Computed values

Within GGA-PBEsol, Zr2B3 (Cmcm) (-1% uniaxial strain along [001]) is found to have a density of states within about 0.2 eV of the Fermi level of 0.385 states/eV per atom, an energy relative to the unstrained cell of 1.763 meV/atom and a uniaxial stress, positive in tension of -4.941 GPa.
PtCuI6 (C2/m, No. 12) was studied in rev-vdW-DF2, where its volume equals 32.0 Å³ per atom.
Ru2PO5 (I4_1/amd, No. 141) (cell parameters taken from Fe2PO5) was studied in GGA-PBEsol, where its extinction coefficient at 589 nm equals 1.743, its refractive index at 193 nm equals 2.561 and its extinction coefficient at 193 nm equals 1.247.
Within HSE, Cu5Pt4Co3 (P3m1, No. 156) (uniaxial [11-20] strain of -1.5%) is found to have a theoretical band gap of 0.00 eV.
Within optB88-vdW, BaZnO2 (P3121) (-0.8% biaxial strain in the (10-10) plane) is found to have an electron effective mass of 0.37 electron masses.
Within BEEF-vdW, Ni2Mn3 (P4/mmm, No. 123) (remark: doubtful) is found to have a density of states within about 0.2 eV of the Fermi level of 0.793 states/eV per atom, a spin polarisation near the Fermi level of -18.90 % and a largest spin moment on one atom of 3.486 μB.
Within DFT-LDA, Ca2CdTe3 (Immm) is found to have a hole mass (harmonic mean over directions) of 0.307 m_e, a shear modulus (Hill average) of 24.74 GPa, a Young's modulus (Hill average) of 64.10 GPa, a Poisson's ratio (Hill average) of 0.296 and a longitudinal speed of sound in a polycrystal of 3.924 km/s.
Within PET-OMat-S (machine-learned potential), SnNb3C (Cmcm, No. 63) (remark: without LO-TO splitting) is found to have a highest zone-center phonon of 616 cm⁻¹.
Within GGA-PBEsol, cubic GaMn3 (Fm-3m, No. 225) (P = 6 GPa) is found to have a lattice constant a of 5.665 Å, a density of 8.568 g/cm³, a mean distance to the nearest neighbour of 2.453 Å, a shortest distance from Ga to its first shell of neighbours of 2.453 Å, a longest distance from Ga to its first shell of neighbours of 2.453 Å and a change in volume of -3.078 %. Measurements on GaMn3 (D0_3, Fm-3m) find a = 5.91 Å (cubic, out-of-plane parameter, film on V (001)). Measurements on GaMn3 (tetragonal, I4/mmm) at ambient pressure find a density of 7184 kg/m³ (300 K, from X-ray cell).
IrFe7 (P4/mmm, No. 123) was studied in GGA-PBEsol, where its bulk modulus equals 213 GPa.
Within HSE, D019 trititanium aluminide ((10-10)-plane biaxial strain: -1.2%) is found to have a theoretical band gap of 0.00 eV. Experimentally, unstrained Ti3Al (P63/mmc) has a band gap of 0 eV (metallic, no gap).
Ni2La2O5 (C2/c, No. 15) (P = 6 GPa) was studied in r²SCAN, where its longest distance from La to its first shell of neighbours equals 2.860 Å and its change in volume equals -4.039 %.
ScNi4Zn (F-43m) was studied in HSE, where its formation energy equals -0.33 eV per atom.
copper germanium selenide (Cu2GeSe3) (Cc, No. 9) was studied in r²SCAN+D3(BJ) (remark: doubtful: it includes the strain energy of another functional's geometry), where its formation energy equals -0.27 eV per atom. Experimentally, it has a formation enthalpy of -173.9 kJ/mol, or -0.3004 eV/atom (powder, 298 K, EMF with a solid Cu+ electrolyte).
Within HISS, Ni3Fe7 (C2/m, No. 12) (uniaxial [001] strain of +1%) is found to have a magnetic moment of 2.26 μB per atom. Experimentally, unstrained Fe0.7Ni0.3 (alloy) has a saturation moment per atom of 2.272 μB (2 K, mean moment, mainly bcc with minor fcc before annealing).
V2SnHf2Se10 (P-3m1, No. 164) was studied in r²SCAN, where its density of states within about 0.4 eV of the Fermi level equals 0.338 states/eV per atom, its spin polarisation near the Fermi level equals 72.72 % and its largest spin moment on one atom equals 1.504 μB.
Within PET-OMAD-S (machine-learned potential), WTa3CN2 (Imm2, No. 44) (remark: without LO-TO splitting) is found to have a highest zone-center phonon of 754 cm⁻¹.
Ta2As2P (Cm, No. 8) was studied in PET-OMat-S (machine-learned potential), where its volume equals 18.4 Å³ per atom.
Within HISS, Tl4Fe5Mn (P4/mmm, No. 123) (remark: doubtful: it relaxed to a cell whose proportions differ from the given one's by over 8%) is found to have a theoretical band gap of 0.00 eV.
Within rev-vdW-DF2, MoNb2Te6 (C2/m, No. 12) ((100)-plane biaxial strain: +1%) is found to have a theoretical band gap of 0.00 eV.
Within DFT-LDA, Fe2Np (Fd-3m, No. 227) is found to have a theoretical band gap of 0.00 eV.
Within HISS, C20H12N4NiS8 (P-1, No. 2) (P = 4 GPa) is found to have a magnetic moment of 0.04 μB per atom.
Cs4CdAs2 (R-3m) was studied in r²SCAN, where its hole mass (harmonic mean over directions) equals 1.342 m_e, its shear modulus (Hill average) equals 5.16 GPa, its Young's modulus (Hill average) equals 13.60 GPa, its elastic constant C11 equals 20.72 GPa and its elastic constant C12 equals 8.88 GPa.
Within HSE12, NiAuBa2Sb2 (P-6m2, No. 187) (remark: without LO-TO splitting) is found to have a highest zone-center phonon of 168 cm⁻¹.